First-principles data

At the DFT (PBEsol) level, tetragonal CuAgAl$_2$Se$_4$ [I$\bar{4}$] ((001) in-plane biaxial strain of -1%) shows a hole eff. mass (directional harmonic avg.) of 0.342 m_0, a strain energy per atom of 0.996 meV per atom and an average in-plane normal stress (+ tensile, − compressive) of -0.686 GPa.
As measured, LiAlO2 (P41212) has a volume of 10.43 Å³/atom (345 K, diffraction). According to CHGNet 0.3.0 (machine-learned potential), delta-lithium aluminate has a volume of 8.2 Å³ per atom.
At the DFT (PBEsol) level, trigonal SnHfSi$_2$O$_8$ [P3m1] (same cell size and shape as SnGeSi$_2$O$_8$) (remark: doubtful) shows a hole eff. mass (directional harmonic avg.) of 2.204 m_0.
According to HSE06@PBE, trigonal CdZnS$_2$ [P3m1] has a calculated bandgap energy of 2.28 eV.
According to PET-OMat-S (machine-learned potential), tetragonal CoWSi$_2$ [P4/mmm] has a modulus of rigidity (Hill average) of 74.93 GPa, a Young's modulus E in the Hill approximation of 200.4 GPa, a ν$_H$ of 0.337, a longitudinal sound speed in the polycrystalline material of 5.599 km/s, a v$_t$ (polycrystal) of 2.775 km/s and a Debye characteristic temperature from elastic data of 396.9 K.
At the HSE06@PBE level, rhombohedral BaSrO$_2$ [R$\bar{3}$m] ([0001], [11$\bar{2}$0] shear strain component = +0.75%) shows a calculated E$_g$ (direct) of 3.992 eV.
At the DFT (PBE) level, Zr2CoAg [Amm2] (-0.5% biaxial strain in the (010) plane) shows a volume of 18.5 Å³ per atom.
At the DFT-LDA level, orthorhombic Co$_3$Ni$_3$Cd$_2$N$_2$ [Pmmm] shows a density of states within about 0.2 eV of the Fermi energy of 0.921 states/eV per atom, a spin polarisation of the electronic states near the Fermi level of -6.13 % and a maximum local spin moment of 0.712 μB.
According to DFT-LDA, rhombohedral GaScAl$_2$O$_6$ [R3] ((0001) in-plane biaxial strain of -0.75%) has a hole eff. mass (directional harmonic avg.) of 1.591 m_0.
When SiC (phase not stated) is measured, the formation enthalpy is -15 kcal/mol (298 K). According to PW91, SiC [P63/mmc] (remark: doubtful: it includes the strain energy of another functional's geometry) has a ΔE$_f$ of 0.53 eV/atom.
At the rev-vdW-DF2 level, trigonal GaB$_5$N$_5$Sb [P3m1] shows a volume of 10.1 Å³ per atom.
According to SevenNet-0 (machine-learned potential), tetragonal La$_2$NiTi$_3$O$_{10}$ [I$\bar{4}$m2] ((110) in-plane biaxial strain of +3%) has a volume of 12.9 Å³ per atom.
According to PET-OMat-S (machine-learned potential), monoclinic AgInSSe [Cc] has a min. optical phonon freq. at Γ (imag. as negative) of 32.59 1/cm.
According to DFT (PBEsol), Pb2Hg2S3Se [P3m1] (remark: doubtful: the gap is so narrow that the bands may be inverted) has a hole eff. mass (directional harmonic avg.) of 0.183 m_0.
According to PBE+D3(BJ), monoclinic AlB$_5$N$_5$As [Cm] has a ΔE$_f$ of -0.86 eV/atom.
At the PBE+D3(BJ) level, trigonal TaWS$_2$Se$_2$ [P3m1] shows a density of states within about 0.2 eV of the Fermi energy of 0.427 states/eV per atom, a direction-averaged ω$_p$ of 2.121 eV, an in-plane Drude plasma frequency of 2.524 eV, a Drude plasma energy ħω_p along the c axis of 0.868 eV, a directionally averaged resistivity–mean free path product of 30.12 10⁻¹⁶ Ω m² and a ρ$_{0λ}$ within the basal plane of 21.04 10⁻¹⁶ Ω m².
Experimentally, HfN (Fm-3m) has a bulk modulus of 306 GPa (rock salt). At the PET-OMat-S (machine-learned potential) level, rock-salt HfN [Fm-3m] shows a B$_0$ of 255 GPa.
At the DFT (PBEsol) level, orthorhombic Zn$_7$SSe$_6$ [Imm2] (-1.2% [100] uniaxial strain) shows a unit-cell parameter a of 3.912 Å, a unit-cell parameter b of 27.72 Å, a unit cell dimension c of 5.634 Å, a theoretical density of 5.237 g cm⁻³, an average nearest-neighbor distance ⟨d$_{NN}$⟩ of 2.402 Å and a distance from sulfur to the closest atom in its first coordination shell of 2.331 Å.
According to MACE-MPA-0 (machine-learned potential), hexagonal NiCuAl$_6$ [P$\bar{6}$m2] has a volume of 15.1 Å³ per atom.
According to MACE-MPA-0 (machine-learned potential), TaNbRu2Co2 [Imm2] (-1.5% uniaxial strain along [010]) has a volume of 14.1 Å³ per atom.
According to PET-MAD-S 1.6 (machine-learned potential), BaAu4S6 [R-3m] has a ΔE$_f$ of -0.41 eV/atom.
According to WC, PbSi3C2Ge2 [P3m1] has a density of states within about 0.2 eV of the Fermi energy of 0.174 states/eV per atom.
At the DFT-LDA level, rock-salt zinc oxide shows a total-energy difference E − E_P42/mnm of 76.57 meV per atom.
According to PBE+U, monoclinic CsYCoF$_6$ [P2$_1$/m] has a maximum local spin moment of 2.750 μB.
According to MACE-MPA-0 (machine-learned potential), orthorhombic Ru$_2$GeSi [Pmn2$_1$] ((001)-plane biaxial strain: +1%, cell clamped out of plane) has a strain energy per atom of 3.575 meV per atom and an average in-plane normal stress (+ tensile, − compressive) of 3.889 GPa.
At the MACE-MPA-0 (machine-learned potential) level, HoB2 [P6/mmm] (+2% biaxial strain in the (0001) plane, other dimensions held) shows a strain energy per atom of 12.31 meV per atom and an average in-plane normal stress (+ tensile, − compressive) of 7.920 GPa.
According to DFT (r2SCAN), Zr2TiN3 [C2/m] (C2/m order with 44% unlike pairs) (remark: doubtful: it includes the strain energy of another functional's geometry) has a ΔE$_f$ of -1.94 eV/atom.
At the DFT (PBEsol) level, tetragonal Mn$_5$Co$_4$Pd [P4/mmm] shows a magnetic moment of 2.09 μB/atom.
According to MACE-MPA-0 (machine-learned potential), a sheet of MoSeTe (remark: without LO-TO splitting) has a maximum zone-center phonon frequency (no LO-TO splitting) of 304 1/cm.
According to DFT (PBEsol), orthorhombic BaPbZr$_2$O$_6$ [Amm2] (at p = 9 GPa) has a volume of 13.8 Å³ per atom.
At the r2SCAN+rVV10 level, trigonal NbWSe$_2$Te$_2$ [P3m1] ((0001) in-plane biaxial strain of -1.5%) shows a density of states within about 0.2 eV of the Fermi energy of 0.539 states/eV per atom.
According to DFT (PBE), monoclinic BaSnN$_2$C$_2$S$_2$Cl$_2$ [Pm] ((001)-plane biaxial strain: +1.6%, cell clamped out of plane) (remark: doubtful) has a hole eff. mass (directional harmonic avg.) of 1.107 m_0.